First-principles data

PbSi₉ [R3m], (112̄0) facet, slab thickness = 5.9 Å
functional: DFT-LDA
electron affinity: 4.2 eV

MoS₃Se₃W₂, freestanding sheet
functional: HSE06@PBE
remark: doubtful
electron affinity: 3.2 eV

InGaAl2Sb4 [Cm], (010) surface, 6.6 Å film
functional: revPBE+D3
electron affinity: 4.5 eV

γ-aluminum hydride, (010) facet, slab thickness = 3.7 Å
functional: DFT-LDA
electron affinity: 3.3 eV

1T-SSeSn, freestanding sheet, 1L
functional: revPBE+D3(BJ)
remark: doubtful
electron affinity: 4.9 eV

LiCaGaAs2 [P3m1], (11-20) surface, 8.3 Å film
functional: DFT (PBEsol)
electron affinity: 3.5 eV

MoSe₄W [Pmmn], freestanding sheet, 2L
functional: rev-vdW-DF2
electron affinity: 4.1 eV

Ge7Si [C2/m], (001) surface, 8.0 Å film, hydrogen-capped
functional: DFT (PBE)
electron affinity: 3.1 eV

rutile titanium dioxide, (100) facet, slab thickness = 4.6 Å
functional: HSE06 hybrid DFT
electron affinity: 4.2 eV
expt.: TiO2 (rutile, P42/mnm): electron affinity 3.9 eV (approximate)

scheelite-type BaWO4 [I41/a], (001) surface, 12.9 Å film
functional: rSCAN
electron affinity: 2.5 eV

GaAlSb2 [R3m], (11-20) surface, 8.8 Å film
functional: r2SCAN meta-GGA
electron affinity: 4.0 eV

As₂SSe₂ [Cm], freestanding sheet, 1L
functional: DFT-LDA
remark: doubtful
electron affinity: 4.3 eV

AlAs₂Ga₂Sb [P3m1], (112̄0) facet, slab thickness = 4.2 Å
functional: DFT (PBE)
electron affinity: 3.8 eV

Br₂NbS₂ [P1̄], freestanding sheet, 2L
functional: rev-vdW-DF2
electron affinity: 4.2 eV

HfSe₄Zr [C2/m], freestanding sheet, 2L
functional: DFT-LDA
electron affinity: 5.4 eV

SSeZr [P3m1], freestanding sheet, 2L
functional: PBE+D3(BJ)
electron affinity: 5.3 eV

tungsten sulfoselenide [C2/m], freestanding sheet, 2L
functional: r2SCAN+D3(BJ)-ATM
electron affinity: 3.8 eV

BiGa₂In₂P₃ [Cm], (010) facet, slab thickness = 10.2 Å
functional: DFT-LDA
electron affinity: 4.2 eV

beta-Ga2O3 [C2/m], (100) surface, 12.1 Å film
functional: DFT (PBE)
electron affinity: 5.0 eV
expt.: electron affinity 4 eV (single crystal, (100) face, photoemission spectroscopy)

Al₄As₅Ga [Cm], (010) facet, slab thickness = 4.0 Å
functional: DFT (PBEsol)
electron affinity: 3.8 eV

Al₂GaSb₃ [Imm2], (010) facet, slab thickness = 19.6 Å
functional: DFT (PBEsol)
electron affinity: 4.1 eV

C₂SiTi [P6₃mc], (112̄0) facet, slab thickness = 6.4 Å
functional: DFT (PBEsol)
electron affinity: 3.7 eV

O₄SiSn [Cmmm], (010) facet, slab thickness = 16.1 Å
functional: DFT (PBEsol)
electron affinity: 5.7 eV

Sb2SeTe2, sheet, under +0.75% of biaxial strain in its plane
functional: revPBE
remark: doubtful
electron affinity: 4.6 eV

BaS₂Sn [P2₁/c], (010) facet, slab thickness = 11.9 Å
functional: AM05
electron affinity: 1.6 eV

AsBInP [P3m1], (112̄0) facet, slab thickness = 7.4 Å
functional: vdW-DF-C09
electron affinity: 4.1 eV

GaAlAsSb [P3m1], (11-20) surface, 4.2 Å film
functional: r2SCAN meta-GGA
electron affinity: 3.7 eV

GeSi₂Sn [P3m1], (112̄0) facet, d_slab = 4.0 Å, hydrogen termination
functional: DFT (PBEsol)
electron affinity: 2.9 eV

Al₂As₃Ga [P3m1], (112̄0) facet, slab thickness = 8.0 Å
functional: SCAN
electron affinity: 4.2 eV

tantalum pentoxide [Pmmn], (010) facet, slab thickness = 6.5 Å
functional: DFT (PBEsol)
electron affinity: 3.8 eV
expt.: Ta2O5 (phase not stated): electron affinity 3.3 eV

α-cristobalite germanium dioxide, (001) facet, slab thickness = 9.1 Å
functional: HSE06 hybrid DFT
electron affinity: 5.6 eV

Ge₂SSe [Pmc2₁], freestanding sheet, 3L
functional: DFT-LDA
remark: doubtful
electron affinity: 4.0 eV